HgZnSTe (I212121), +1.5% uniaxial strain along [001] / DD-r2SCANH / calculated direct band gap: 1.211 eV
CdTiTeO<sub>6</sub> (P312, No. 149) / B3LYP / calculated direct band gap: 4.355 eV / Voigt–Reuss–Hill shear modulus: 47.08 GPa / E<sub>VRH</sub>: 124.7 GPa / elastic constant C<sub>11</sub>: 259.4 GPa / elastic constant C<sub>12</sub>: 133.4 GPa / elastic constant C<sub>13</sub>: 62.15 GPa
La2Te2S (R-3m) / rVV10 / calculated direct band gap: 1.060 eV
CuAg<sub>2</sub>C<sub>3</sub>N<sub>3</sub>S<sub>3</sub> (Cm, No. 8), +3.6% equibiaxial strain in (001) / HSE12s / calculated direct band gap: 3.596 eV / ΔE vs. the undeformed cell: 5.739 meV per atom / average in-plane normal stress (+ tensile, − compressive): 1.264 GPa
Mg<sub>2</sub>ZnO<sub>3</sub> (P-6m2, No. 187), -1% equibiaxial strain in (0001) / DFT-HSE06 / calculated direct band gap: 4.232 eV
Ga2AlAs3 (P3m1), +2.4% biaxial strain in the (0001) plane / DD-PBE0 / calculated direct band gap: 0.841 eV
BI<sub>3</sub> (P6<sub>3</sub>/m, No. 176) / rVV10 / calculated direct band gap: 2.568 eV
SrPbSeO6 (P312), on the lattice of SrPbTeO6 / SCAN0 / calculated direct band gap: 3.499 eV
GaAs (P4<sub>2</sub>/mnm, No. 136), +2.4% equibiaxial strain in (001) / r2SCAN0 / calculated direct band gap: 1.899 eV [experiment: unstrained GaAs (F-43m): band gap = 1.35 eV (direct)]
RaCaSe<sub>2</sub> (R-3m, No. 166) / DFT-HSE06 / calculated direct band gap: 3.324 eV
Sr<sub>2</sub>SH<sub>2</sub> (P-3m1, No. 164), cell parameters taken from Ba<sub>2</sub>SH<sub>2</sub> / DFT-HSE06 / calculated direct band gap: 4.197 eV
Y2Ag2Se3S (Cm), at 2 GPa / DFT-PBEsol / calculated direct band gap: 1.518 eV
ordered AlP<sub>0.5</sub>Sb<sub>0.5</sub> (R3m, No. 160), at a pressure of 4 GPa / TASK / calculated direct band gap: 1.754 eV
Al<sub>2</sub>ZrO<sub>5</sub> (Cmcm, No. 63) / DFT-HSE06 / calculated direct band gap: 6.661 eV
KTlI<sub>2</sub> (R3m, No. 160), cell parameters taken from RbTlI<sub>2</sub> / DD-r2SCANH / calculated direct band gap: 4.757 eV
SrCu2SiS4 (I-42m) / DFT-HSE06 / calculated direct band gap: 2.614 eV / harmonic mean of the directional hole effective masses: 0.697 mₑ / Voigt–Reuss–Hill shear modulus: 22.01 GPa / E<sub>VRH</sub>: 58.73 GPa / elastic constant C<sub>11</sub>: 103.8 GPa / elastic constant C<sub>12</sub>: 65.90 GPa [experiment: SrCu2SiS4 (P31): smallest direct gap = 3.4 eV (powder, diffuse reflectance)]
SO<sub>2</sub> (P2<sub>1</sub>2<sub>1</sub>2<sub>1</sub>, No. 19), at a pressure of 2 GPa / SCAN+rVV10 / calculated direct band gap: 2.908 eV
Ag<sub>2</sub>CdGeS<sub>4</sub> (I-4, No. 82) / vdW-DF2 / calculated direct band gap: 0.353 eV [experiment: Ag2CdGeS4 (Pna21): band gap = 2.32 eV (UV/vis/NIR diffuse reflectance)]
ScGa<sub>2</sub>Al<sub>2</sub>N<sub>5</sub> (R3m, No. 160), +0.5% equibiaxial strain in (0001) / DFT-HSE06 / calculated direct band gap: 3.755 eV / ΔE vs. the undeformed cell: 0.761 meV per atom / average in-plane normal stress (+ tensile, − compressive): 2.093 GPa
BeCdZn<sub>2</sub>S<sub>4</sub> (R3m, No. 160), +1.5% equibiaxial strain in (0001) / DFT-HSE06 / calculated direct band gap: 2.928 eV
Ga2AlN3 (I-4m2), -1.6% uniaxial strain along [110] / LAK / calculated direct band gap: 3.123 eV [experiment: Ga2AlN3 (alloy, P63mc): band gap = 4.09 eV (film, photoluminescence peak)]
RbScTe2 (R-3m), -0.5% uniaxial strain along [1-100] / DFT-HSE06 / calculated direct band gap: 2.245 eV
ordered Cs<sub>0.25</sub>K<sub>0.75</sub>H (I4/mmm, No. 139), at a pressure of 1.5 GPa / DFT-PBEsol / calculated direct band gap: 2.190 eV
AlSn3C3N (Pm) / DFT-HSE06 / calculated direct band gap: 1.828 eV